Simulation summary

Crystal, Space group, System, Functional, Remark, Result, experiment
Ga₂Se₂S, "Cc, No. 9", -, r2SCAN+SOC, -, undoped Seebeck coefficient (900 K) -667 μV/K, -
Ca₃GeN₃, "R3̄, No. 148", -, r2SCAN+SOC, "The undoped crystal's own electrons and holes change the coefficient by 10 μV/K or more up to 10¹⁸ per cm³ at 600 K and up to 10¹⁹ at 900 K, and the second set's often at heavier doping and lower temperature too. Those values, of which some even have their sign reversed, hang on the gap, and on giving electrons and holes the same relaxation time. r2SCAN usually makes a gap too narrow. HSE06 gives these bands a gap of 1.26 eV", undoped carriers of each sign (600 K) 7.8e+16 per cm³; undoped carriers of each sign (900 K) 1.9e+18 per cm³, -
Ba₄AgSb₃O₁₂, "Im3̄m, No. 229", -, HSE06+SOC, -, undoped conductivity over relaxation time (900 K) 0.0039 ×10¹⁸ per Ω m s, -
Sr₂NiTeO₆, "I4/m, No. 87", -, r2SCAN+U, -, calculated least direct gap 2.96 eV; calculated band gap with spin-orbit coupling 2.96 eV, "Sr2NiTeO6 (C2/m): optical gap 3.97 eV (at room temperature, by diffuse reflectance, on a powder)"
Ca4SnS5, I4, at 600 K, r²SCAN, -, cubic forces at classical thermal displacements percent of harmonic 27; four phonon percent of heat carrying phonons scattering 20; tunnelling percent of conductivity 24, -
silver mercury aluminum sulfide AgHg₂AlS₄, "I4̄2m, No. 121", -, r²SCAN, -, strongest infrared line 423 cm-1; strongest infrared line's intensity 918 km/mol; total infrared intensity 3044 km/mol; highest polar longitudinal frequency 446 cm-1, -
manganese vanadium sulfide MnVS₃, "P2₁/m, No. 11", -, r²SCAN, without LO-TO splitting, top optical phonon 394 cm-1, -
Ba-Rh-Ag-Zn compound Ba₄RhAgZn₂, "P6̄m2, No. 187", -, r²SCAN, -, highest phonon energy 21 meV, -
TeSe₂, "C2, No. 5", -, r2SCAN+rVV10 and r2SCAN, signs depend on the cell's orientation, piezoelectric strain coefficient (d14) 38.0 pC/N; piezoelectric strain coefficient (d16) 90.1 pC/N; piezoelectric strain coefficient (d21) 70.9 pC/N; piezoelectric strain coefficient (d22) -101 pC/N; piezoelectric strain coefficient (d23) 1.5 pC/N; piezoelectric strain coefficient (d25) -39.2 pC/N, -
CsI2Br, Pnma, -, r2SCAN+rVV10 and r2SCAN, -, strongest infrared line 166 cm-1; strongest infrared line's intensity 56.8 km/mol; total infrared intensity 259 km/mol; highest polar longitudinal frequency 178 cm-1, -
cubic CdO₂, -, -, r²SCAN, -, mean on site force constant (Cd) 139 N/m; mean on site force constant (O) 201 N/m, -
gold cadmium antimonide AuCdSb, "F4̄3m, No. 216", -, HSE06+SOC, -, undoped Seebeck coefficient (300 K) 4 μV/K; undoped Seebeck coefficient (600 K) 6 μV/K; undoped Seebeck coefficient (900 K) 7 μV/K, -
Mg2Ge2As3P, C2, holes, r2SCAN+SOC, -, Seebeck coefficient at 600 K (doping 1e+18 per cm³) 567 μV/K; Seebeck coefficient at 600 K (doping 1e+19 per cm³) 375 μV/K; Seebeck coefficient at 600 K (doping 1e+20 per cm³) 215 μV/K; Seebeck coefficient at 600 K (doping 1e+21 per cm³) 98 μV/K, -
CaAg2O4, I41/a, -, r2SCAN+SOC, "The undoped crystal's own electrons and holes change the coefficient by 10 μV/K or more up to 10¹⁸ per cm³ at 900 K, and the second set's often at heavier doping and lower temperature too. Those values hang on the gap, and on giving electrons and holes the same relaxation time. r2SCAN usually makes a gap too narrow. HSE06 gives these bands a gap of 2.48 eV", undoped carriers of each sign (900 K) 3.1e+17 per cm³, -
scandium ruthenium phosphide Sc₂Ru₁₂P₇, "P6̄, No. 174", -, r²SCAN, -, plasma energy 2.0 eV; root mean square Fermi speed 0.21 ×10⁶ m/s; states of both spins at Fermi level 0.52 per eV per atom; electron phonon coupling lambda 0.46; transport electron phonon coupling 0.45; phonon energy below which half of the transport coupling lies 21 meV, -
MgAu₂(SO₄)₄, "Fdd2, No. 43", -, r²SCAN, -, electronic permittivity 3.20; ionic permittivity 2.54; refractive index 1.79; birefringence 0.392; reflectance below the gap 0.080; electronic polarisability 31.9 Å³ per formula unit, -